compound & space group & system & method & volume [Å³/atom] & measured \\
\hline
Nb5Te4 & I4/m & - & DFT (r2SCAN) & 22.1 & volume 21.63 Å³/atom (diffraction) \\
Cd3Zn3Se5Te & P3m1 & -0.8% (0001) biaxial strain & DFT (PBEsol) & 25.9 & - \\
Rb2PbTe2 & Ibam & - & hybrid DFT (HSE06) & 47.8 & - \\
Ni7Sb & Fm-3m & - & DFT (PBEsol) & 11.4 & - \\